First-principles data

pyrite-type palladium diselenide, -0.5% biaxial strain in the (111) plane by DFT (PBE) -> atomic volume 20 Å³/atom; vs measured: unstrained PdSe2 (Pbca): volume 21.20 Å³/atom (diffraction)
TiSi2O6 (C222), +1.5% biaxial strain in the (001) plane by rigid-ion Morse (force field) -> atomic volume 16 Å³/atom